Simulation summary

ScSeS [P-1] was studied in AMSET without the carriers' screening of phonons (r2SCAN's bands fitted to HSE06's, with spin-orbit coupling), where its mobility of electrons at 600 K by AMSET equals 9 cm²/(V s), its peak power factor with electrons at 600 K by AMSET equals 19.9 μW/(cm K²), its Seebeck coefficient with 10¹⁹ electrons per cm³ at 600 K by AMSET equals -511 μV/K, its peak figure of merit with electrons at 600 K for an assumed lattice equals 0.83, its mobility of electrons at 600 K by AMSET along the second-best axis equals 1 cm²/(V s) and its rate at which polar phonons scatter electrons in the pure crystal at 600 K equals 244.6 per ps. Within r²SCAN, NbCa2O4 [Pbam] is found to have a largest atomic moment of 0.41 μB, a magnetisation of 0.00 T and a lead of parallel spins over the best other order of -30 meV per magnetic atom. The (001) face of Ga2Ru2LaB [P4/mmm] was studied in GGA-PBEsol, where its work function equals 2.64 eV. beta′-MoO3 (window: 50 250) was studied in HSE, where its strongest infrared line between 50 and 250 cm⁻¹ in HSE06 equals 87 cm⁻¹, its strength of the strongest infrared line between 50 and 250 cm⁻¹ in HSE06 equals 3132 km/mol per formula unit, its strength per volume of all the infrared lines between 50 and 250 cm⁻¹ in HSE06 equals 56.39 km/mol per Å³, its share of the strongest infrared line between 50 and 250 cm⁻¹ in the strength of all, in HSE06 equals 36 % and its highest vibration at Γ, without the longitudinal shift, in HSE06 equals 1080 cm⁻¹. In experiments on MoO3 (orthorhombic alpha, Pnma), the highest zone-centre phonon is 994 cm⁻¹ (powder, micro-Raman). ordered MgTe0.75S0.25 [P3m1] was studied in r2SCAN+rVV10, where its bulk modulus equals 42 GPa. VOF [Pnma] (temperature: 300) was studied in Boltzmann equation in the hybrid HSE06, where its mean width of the phonons, as a share of their frequency, in HSE06 at 300 K equals 1.1 % and its share of the lattice thermal conductivity that is tunnelling between modes at 300 K by the Boltzmann equation in HSE06 equals 2.92 %. Ga2InSe3S [Cc] was studied in r2SCAN+rVV10, where its energy of formation equals -0.68 eV/atom. rock-salt BaO was studied in r2SCAN, harmonic, where its lowest optical phonon at Γ (negative if imaginary) by r2SCAN equals 103 cm⁻¹, its highest phonon at Γ without the LO shift by r2SCAN equals 103 cm⁻¹, its lowest phonon among the waves that double the cell (negative if imaginary) by r2SCAN equals 60 cm⁻¹, its most imaginary phonon (negative, or 0 if there is none) by r2SCAN equals 0 cm⁻¹, its top of the phonon spectrum by r2SCAN equals 404 cm⁻¹ and its mean phonon frequency by r2SCAN equals 159 cm⁻¹. In the lab, BaO (Fm-3m) shows a highest zone-centre phonon of 146 cm⁻¹ (infrared TO mode). Within r²SCAN, PtSi2 [Pa-3] is found to have a density of 8.21 g/cm³, an energy above competing phases of 202 meV/atom, a cohesive energy of 5.25 eV/atom and a states at Fermi level of 0.52 per eV per atom. PbSr2BaTe4 [Pmm2] was studied in r2SCAN+rVV10, where its energy of formation equals -1.65 eV/atom. Within r²SCAN, YLu5N4 [R-3m] is found to have a bulk modulus of 113 GPa. VKO3 [Pbcm] (temperature: 300) was studied in r2SCAN+rVV10, where its lattice thermal conductivity in its best direction at 300 K by the Boltzmann equation in r2SCAN equals 2.15 W/(m K), its mean lattice thermal conductivity with one isotope of each element at 300 K by the Boltzmann equation in r2SCAN equals 1.55 W/(m K), its share of the heat-carrying phonons' scattering that is by four-phonon collisions at 300 K by the Boltzmann equation in r2SCAN equals 27.2 %, its free path beyond which half of the heat is carried at 300 K by the Boltzmann equation in r2SCAN equals 2.8 nm, its lattice thermal conductivity along a at 300 K by the Boltzmann equation in r2SCAN equals 0.95 W/(m K) and its lattice thermal conductivity along b at 300 K by the Boltzmann equation in r2SCAN equals 1.51 W/(m K). CoZrB4 [Cmmm] was studied in r²SCAN (remark: the magnetic order is undecided), where its net moment equals 0.06 μB/atom. Within r2SCAN+rVV10, Be2SiAs2Te [I-4m2] is found to have a bulk modulus of 77 GPa. Na3BSe3 [C2/c] was studied in HSE, where its net moment equals 0.00 μB/atom. BaGeSi [I41md] was studied in r²SCAN, where its bulk modulus equals 46 GPa. Ti2BeB2O8 [I-42m] was studied in r2SCAN+U, where its net moment equals 0.00 μB/atom. FeOF [Pmn21] was studied in r2SCAN+U, where its energy of formation equals -2.11 eV/atom. wurtzite AlAs was studied in HSE, where its calculated band gap equals 2.39 eV. When AlAs (F-43m) is measured, the band gap is 2.16 eV (298 K). Within r2SCAN with the gap of HSE06, with independent particles, Al2CaC2 [I4/mmm] is found to have a film's extinction coefficient k at 193 nm of 2.33 and a film's refractive index n at 193 nm of 2.30. SnRu4Sc3 [P4/mmm] was studied in r²SCAN, where its volume equals 16.3 Å³/atom. ZnBaOSe [Cmcm] was studied in HSE, where its calculated band gap equals 2.96 eV. PO2Cl [Pna21] was studied in HSE, where its calculated band gap equals 7.12 eV. Within r2SCAN+rVV10, the (190) face of InCd2AsS2 [Cmc21] is found to have a surface energy of 0.55 J/m2.